Calculated properties

r²SCAN run on W₂Ge (space group #164) finished: average volume per atom = 16 Å^3/atom
GGA-PBEsol run on CaMg₂Sb₂ (space group #164) finished: average volume per atom = 28 Å^3/atom [observed: volume 28.51 Å³/atom (diffraction)]